Calculated properties

Q: What does r2SCAN give for Nb₃Ta₃PtAl (R3, no. 146) (+1.5% biaxial strain in the (0001) plane)?
A: The lattice constant a is 7.427 Å, the lattice constant c is 8.828 Å, the density is 12.33 g/cm³, the mean distance to the nearest neighbour is 2.659 Å, the shortest distance from Pt to its first shell of neighbours is 2.869 Å and the longest distance from Pt to its first shell of neighbours is 2.928 Å.

Q: What does PBEsol give for PZO (Amm2, no. 38) (+2% biaxial strain in the (001) plane)?
A: The lattice constant a is 4.197 Å, the lattice constant b is 5.978 Å, the lattice constant c is 5.886 Å, the density is 7.789 g/cm³, the mean distance to the nearest neighbour is 2.106 Å and the shortest distance from Zr to its first shell of neighbours is 2.025 Å.
In the lab, PbZrO3 (Amm2) shows a = 4.134, b = 5.89, c = 5.897 Å (diffraction, on the paper's own axes). In the lab, unstrained PbZrO3 (Pbam) shows a density of 8.3 g/cm³.

Task: estimate the PBE result for MgZn₂O₃ (Cm, no. 8).
Answer: lattice constant a 11.94 Å, lattice constant b 3.297 Å, lattice constant c 7.747 Å, density 4.561 g/cm³, mean distance to the nearest neighbour 1.994 Å and β of the conventional cell 104.2 °

Task: estimate the r2SCAN result for Mg₂Cd₄S₃Se₃ (P3m1, no. 156) (at 2 GPa).
Answer: lattice constant a 4.159 Å, lattice constant c 20.33 Å, density 4.534 g/cm³, mean distance to the nearest neighbour 2.516 Å, shortest distance from S to its first shell of neighbours 2.415 Å and longest distance from S to its first shell of neighbours 2.534 Å